{"compound": "In₂Al₃P₂As₃", "space_group": "R3m", "method": "DFT (r2SCAN)", "formation energy from the elements [eV per atom]": -0.52}
{"compound": "YAu₂Mg₂", "space_group": "I4/mmm", "method": "DFT (r2SCAN)", "room-temperature resistivity [uOhm cm]": 13.8}
{"compound": "AgAl₇", "space_group": "C2/m", "method": "hybrid DFT (HSE06)", "average DOS within approximately ±0.2 eV of the Fermi level [states/eV per atom]": 0.309}
{"compound": "Hf₂ZrSe₂Te₄", "space_group": "P3m1", "system": "-0.8% uniaxial strain parallel to [112̄0]", "method": "r2SCAN+D3(BJ)", "volume [A^3/atom]": 28.9}
{"compound": "Y₂ZnAl", "space_group": "Amm2", "method": "SCAN", "remark": "doubtful: it includes the strain energy of another functional's geometry", "energy relative to the Fm3̄m phase [meV/atom]": 14.10}
{"compound": "As₄S₃O", "space_group": "P1", "system": "(001)-plane biaxial strain: +3%, cell clamped out of plane", "method": "rVV10", "wavenumber of the lowest-lying optical phonon at the Brillouin zone centre (negative if imaginary) [cm-1]": 47.13}
{"compound": "TaWGeSi3", "space_group": "P4mm", "method": "r2SCAN+SOC", "volume [A^3/atom]": 14.3}
{"compound": "VFe2", "space_group": "Immm", "method": "WC", "remark": "doubtful", "computed bandgap energy [eV]": 0.00}
{"compound": "Zr₆AuSn", "space_group": "Pm3̄", "method": "DFT-PBEsol", "average DOS within approximately ±0.4 eV of the Fermi level [states/eV per atom]": 0.829, "G_Hill [GPa]": 64.71, "Young's modulus (Voigt–Reuss–Hill average) [GPa]": 164.7, "elastic constant C11 [GPa]": 235.9, "elastic constant C12 [GPa]": 62.95, "elastic constant C44 [GPa]": 53.21}
{"compound": "Mo₂CGe", "space_group": "R3m", "method": "DFT-PBEsol", "Debye characteristic temperature from elastic data [K]": 431.9}
{"compound": "TiNbVW", "space_group": "F4̄3m", "system": "(001) biaxial strain, ε = +0.75%", "method": "hybrid DFT (HSE06)", "computed bandgap energy [eV]": 0.00}
{"compound": "Tl3TaTe4", "space_group": "I-43m", "method": "DFT (LDA)", "Poisson's ratio νH in the Hill approximation": 0.385, "longitudinal sound velocity vl (polycrystalline) [km s⁻¹]": 2.115, "polycrystalline transverse sound velocity [km s⁻¹]": 0.913, "Debye characteristic temperature from elastic data [K]": 95.72}
{"compound": "NaLi₂MoF₆", "space_group": "R3̄", "method": "DFT-PBEsol", "G_Hill [GPa]": 23.28, "Young's modulus (Voigt–Reuss–Hill average) [GPa]": 61.19, "elastic constant C11 [GPa]": 82.37, "elastic constant C12 [GPa]": 34.63, "elastic constant C13 [GPa]": 40.58, "elastic constant C33 [GPa]": 101.4}
{"compound": "Co₅Al₂In", "space_group": "I4/mmm", "method": "WC", "remark": "doubtful: it includes the strain energy of another functional's geometry", "formation energy from the elements [eV per atom]": -0.15}
{"compound": "Cu3Co4Ge2", "space_group": "P-3m1", "method": "MACE-MPA-0 (machine-learned potential)", "formation energy from the elements [eV per atom]": -0.01}
{"compound": "ordered Al₀.₅In₀.₅Sc", "space_group": "Cmcm", "method": "HSEsol", "average DOS within approximately ±0.2 eV of the Fermi level [states/eV per atom]": 0.379}
{"compound": "Ba2Cu2STeSe", "space_group": "Cm", "method": "vdW-DF-cx", "volume [A^3/atom]": 25.2}
{"compound": "Zr₂Co₂Ag", "space_group": "Immm", "system": "(001) biaxial strain, ε = -0.75%", "method": "EAM (force field)", "remark": "doubtful: it relaxed to a cell whose proportions differ from the given one's by over 8%", "volume [A^3/atom]": 16.7}
{"compound": "MgHgZn₂Se₄", "space_group": "P4̄m2", "method": "DFT-PBEsol", "computed bandgap energy [eV]": 0.68}
{"compound": "CaAg₄P₂", "space_group": "Cmmm", "method": "rev-vdW-DF2", "computed bandgap energy [eV]": 0.00}
{"compound": "In₄Bi₃SbS₁₂", "space_group": "Pm", "method": "DFT-PBEsol", "average electron effective mass [m_0]": 0.37}
{"compound": "Na₂TlPSe₄", "space_group": "I4̄2m", "system": "pressurized to 4 GPa", "method": "hybrid DFT (HSE06)", "wavenumber of the lowest-lying optical phonon at the Brillouin zone centre (negative if imaginary) [cm-1]": 15.01}
{"compound": "TaPt₂", "space_group": "Cmcm", "method": "DFT-PBEsol", "average DOS within approximately ±0.2 eV of the Fermi level [states/eV per atom]": 0.446, "Drude ħω_p (rms average over x, y and z) [eV]": 4.151, "bulk resistivity × MFP, directional mean [10⁻¹⁶ Ω m²]": 15.92}
{"compound": "BaIrCl₆", "space_group": "R3̄m", "method": "DFT-PBEsol", "polycrystalline transverse sound velocity [km s⁻¹]": 1.569, "Debye characteristic temperature from elastic data [K]": 180.0}
{"compound": "PdGa2F6", "space_group": "Fm-3m", "method": "DD-RSH-CAM", "computed minimum direct band gap [eV]": 3.946}
{"compound": "K₄Na₂Li₂Te₃Se", "space_group": "Fmm2", "method": "hybrid DFT (HSE06)", "remark": "doubtful: it includes the strain energy of another functional's geometry", "mixing energy relative to K₂NaLiTe₂ and K₂NaLiSe₂ in the P4̄m2 structure [meV/atom]": 7.516}
{"compound": "W₂Si₃C₅", "space_group": "P3m1", "method": "MACE-MPA-0 (machine-learned potential)", "wavenumber of the lowest-lying optical phonon at the Brillouin zone centre (negative if imaginary) [cm-1]": 59.40}
{"compound": "InAlSe₃", "space_group": "R3c", "method": "DFT-PBEsol", "remark": "doubtful: the gap is so narrow that the bands may be inverted", "harmonic average of the effective mass of holes over crystal directions [m_0]": 0.497}
{"compound": "Zn₃InAlSe₆", "space_group": "R3", "method": "DFT (r2SCAN)", "orientationally averaged electronic relative permittivity εr,∞": 6.188, "isotropically averaged refractive index n(λ → ∞)": 2.487}
{"compound": "Ba₂NiTeO₆", "space_group": "Fm3̄m", "method": "HSEsol", "remark": "not the ground state", "volume [A^3/atom]": 12.9, "experiment": "Ba2NiTeO6 (R-3m): volume 13.87 Å³/atom (diffraction)"}
{"compound": "HfSn₂GeO₈", "space_group": "Cmmm", "method": "DFT (r2SCAN)", "harmonic average of the effective mass of holes over crystal directions [m_0]": 1.662, "G_Hill [GPa]": 108.3, "Young's modulus (Voigt–Reuss–Hill average) [GPa]": 279.3, "Poisson's ratio νH in the Hill approximation": 0.289, "longitudinal sound velocity vl (polycrystalline) [km s⁻¹]": 7.012}
{"compound": "TaV₂Ru", "space_group": "F4̄3m", "method": "DFT (r2SCAN)", "formation energy from the elements [eV per atom]": -0.28}